| compound | space group | system | method | remark | result | expt. |
|---|---|---|---|---|---|---|
| InBN2 | P-4m2 | ε_[110] = +1.5%, uniaxial | DFT-LDA | - | strain-induced change in total energy 1.524 meV/atom; σ (uniaxial, tension positive) 3.365 GPa | - |
| Sc7AlN8 | R-3m | - | PET-OMat-S (machine-learned potential) | - | incompressibility 199 GPa | - |
| ZnSiCS | P3m1 | cell parameters taken from CdSiCS | HSE06@PBE | - | theoretical minimum vertical band gap 1.557 eV | - |
| SrAuBi | P63/mmc | +1% biaxial strain in the (10-10) plane, other dimensions held | SevenNet-l3i5 (machine-learned potential) | - | strain-induced change in total energy 1.468 meV/atom; avg. in-plane stress (+ = tension) 0.742 GPa | - |
| SbTe3 | R3m | under 4 GPa pressure | GGA-PBEsol | - | ΔV/V0 -7.355 % | - |
| LiBiCr4O8 | I-4m2 | +3.6% uniaxial strain along [100] | GGA-PBEsol | doubtful | hole eff. mass (directional harmonic avg.) 1.752 m_e | - |
| lead titanate (PbTiO3) | Pm-3m | under 5 GPa pressure | SevenNet-l3i5 (machine-learned potential) | - | average volume per atom 12.2 A^3/atom | PbTiO3 (P4mm) at ambient pressure: volume 12.67 Å³/atom (158 K, diffraction) |
| Lu2CaS4 | Fd-3m | - | GGA-PBE | - | lattice parameter a 11.33 Å; ρ 4.737 g/cm³; average nearest-neighbor distance 2.696 Å | Lu2CaS4 (orthorhombic, Pnma): density 5.41 g/cm³ |
| germanium tetrabromide (GeBr4) | P-43m | (001) biaxial strain, ε = +4.5% | LAK | doubtful | hole eff. mass (directional harmonic avg.) 2.463 m_e | - |
| MnPd2Sb | P4/mmm | P4/mmm site ordering, fraction of unlike pairs = 67% | GGA-PBE | - | net magnetization 1.03 μB/atom | MnPd2Sb (Fm-3m): saturation moment per atom 1.1 μB (powder) |
| GeSi5C6 | P3m1 | -4.5% (0001) biaxial strain, out-of-plane dimension fixed | GGA-PBE | without LO-TO splitting | top zone-centre optical mode 976 cm⁻¹ | - |
| ThCr2Si2-type BaPd2As2 | I4/mmm | initial space group I4/mmm | GGA-PBE | - | density of states within about 0.2 eV of the Fermi energy 0.437 states/eV per atom | - |